crystal & symmetry & system & functional & result & expt. \\
\hline
NaLi2N & R-3m & - & DFT-HSE06 & computed E_gap 0.5 eV & - \\
copper germanium telluride & Imm2 & - & DFT-r2SCAN & atomic volume 27 Å3/atom & - \\
Tl2ReCl6 & Fm-3m & - & r2SCAN+rVV10 & highest magnetic moment on any atom 1.78 Bohr magnetons; magnetisation μ0M 0.00 T; energy of the lowest non-ferromagnetic order relative to the ferromagnetic state -19 meV per magnetic atom & - \\
Na6PdI8 & Fm-3m & - & r2SCAN+rVV10 & energy above the convex hull of competing phases 49 meV atom⁻¹ & - \\
LaPd2Sn2 & P4/nmm & - & DFT-r2SCAN & enthalpy of formation -0.9 eV per atom & - \\
cubic CsSnBr3 & Pm-3m & - & G₀W₀@r2SCAN, before the exciton & one-shot GW bandgap before subtracting the exciton binding energy 1.19 eV & - \\
BiCuHgOSe2 & P21/m & - & DFT-HSE06 & computed minimum direct band gap 0.48 eV & - \\
NaCuFe2Te3S & Cm & - & DFT-r2SCAN & calculated density 4.58 g cm⁻³; energy above the convex hull of competing phases 53 meV atom⁻¹; atomization energy per atom 3.40 eV per atom & - \\
Ca2Au2Ge & C2/c & - & DFT-r2SCAN & calculated density 8.12 g cm⁻³; energy above the convex hull of competing phases 74 meV atom⁻¹; atomization energy per atom 3.72 eV per atom; density of states at the Fermi level 0.27 per eV per atom & - \\
Ta2VRh & Fm-3m & - & DFT-r2SCAN & atomic volume 16 Å3/atom & - \\
Bi2Mg3Al2Te3 & Imm2 & - & DFT-r2SCAN & atomic volume 33 Å3/atom & - \\
Li2V7O9 & C2/m & - & DFT-r2SCAN & total magnetic moment per atom 0.0 μ_B/atom & - \\
Cs3PdH3 & P4/mmm & - & DFT-HSE06 & computed E_gap 1.9 eV & - \\
Fe7P & Im-3m & transition: Curie & PBE linear response, mean field & MFA Curie temperature from linear-response Jij 985 K & - \\
Fe2GeO5 & C2/c & - & r2SCAN+U & total magnetic moment per atom 0.0 μ_B/atom & - \\
monoclinic lithium metavanadate & - & - & r2SCAN+rVV10 & atomic volume 11 Å3/atom & - \\
double perovskite NiMn2ReO6 & - & - & r2SCAN+U & computed E_gap 0.2 eV & - \\
Sr2CO4 & P-3m1 & - & DFT-r2SCAN & atomic volume 13 Å3/atom & - \\
RbAgCl2 & P4/nmm & - & DFT-HSE06 & computed minimum direct band gap 3.97 eV & - \\
Mn3Zn2 & Cmcm & - & DFT-r2SCAN & enthalpy of formation -0.1 eV per atom & - \\
TlCuSe & Cmcm & - & DFT-HSE06 & computed E_gap 1.1 eV & TlCuSe (P4/nmm): band gap = 0.56 eV (polycrystal, doped, Arrhenius fit of Hall carrier density) \\
LiCrTiO4 & Imma & element: Li & r2SCAN+U & largest strain induced by full lithium uptake 1.3 %; V_avg for Li intercalation 1.33 V; interstitial lithium storage capacity 151 mAh/g & - \\
CeIrCd2 & Cmcm & - & DFT-r2SCAN & enthalpy of formation -0.5 eV per atom & - \\
LiNbO3-type FeScO3 & R3c & - & r2SCAN+U & highest magnetic moment on any atom 3.91 Bohr magnetons; magnetisation μ0M 0.00 T; energy of the lowest non-ferromagnetic order relative to the ferromagnetic state -165 meV per magnetic atom & ordered moment = 3.71 μB (for Fe, roughly, at 5 K) \\